We ran DFT-PBE on Ag2CeAs2 in P-3m1 (remark: without LO-TO splitting) and found that its top zone-centre optical mode is 166 cm^-1.
We ran DFT-PBE on trigonal Al10MoW in P312 and found that its volume per atom is 15.5 Å³ per atom.
When orthorhombic Mo2NbS8W in Pmm2 is calculated with GFN1-xTB (tight binding), the volume per atom is 17.2 Å³ per atom.
When a 2D sheet of S2Zr (-0.75% biaxial strain in its plane) is calculated with DFT-r2SCAN, the calculated direct band gap is 2.026 eV.
When tetragonal F7K3Ti in P4/mbm is calculated with DFT-r2SCAN, the calculated E_gap is 3.82 eV.
We ran SevenNet-0 (machine-learned potential) on cubic PbHfO3 in Pm-3m and found that its minimum optical phonon frequency ω_min at the Γ point (imaginary modes negative) is -117.2 cm^-1.
We ran PBE+D3(BJ) on triclinic BiF10P in P-1 and found that its electron effective mass m* is 1.78 m_0.
We ran DFT-PBE on orthorhombic Cu3NbS2Se2 in Cmm2 and found that its volume per atom is 22.3 Å³ per atom.
We ran SCAN on AlC2Mo3 MAX phase and found that its density of states within about 0.4 eV of the Fermi energy is 0.681 states/eV per atom.
We ran DFT-PBEsol on trigonal GaGeHSr in P3m1 (remark: doubtful) and found that its ⟨d_NN⟩ is 2.110 angstrom and its mean distance between the Ga site and its first-shell neighbors is 1.744 angstrom.
When PtTi (Pm-3m) is measured, the volume is 16.26 Å³/atom (diffraction). We ran DFT-PBE on B2 PtTi and found that its volume per atom is 16.0 Å³ per atom.
When beta-AlGaO3 in C2/m is calculated with SevenNet-0 (machine-learned potential), the ΔE_f is -2.47 eV/atom.